DFT results

Within DFT-LDA, ordered KSnP0.5Sb0.5 (space group P3m1, no. 156) is found to have a hole mass (harmonic mean over directions) of 0.250 m_e. Within OFR2, BaSbAsO6 (space group P312, no. 149) is found to have a formation energy of -1.88 eV per atom. Within DD-RSH-CAM, calcium orthogermanate (Ca2GeO4) (space group Pbam, no. 55) (lattice fixed to that of Ca2SnO4) is found to have a calculated smallest direct gap of 5.630 eV. zinc-blende gallium(III) nitride (-1.5% uniaxial deformation along [111]) was studied in DFT (r2SCAN), where its volume equals 11.3 Å³ per atom. In the lab, unstrained GaN (P63mc) shows a volume of 11.52 Å³/atom (diffraction).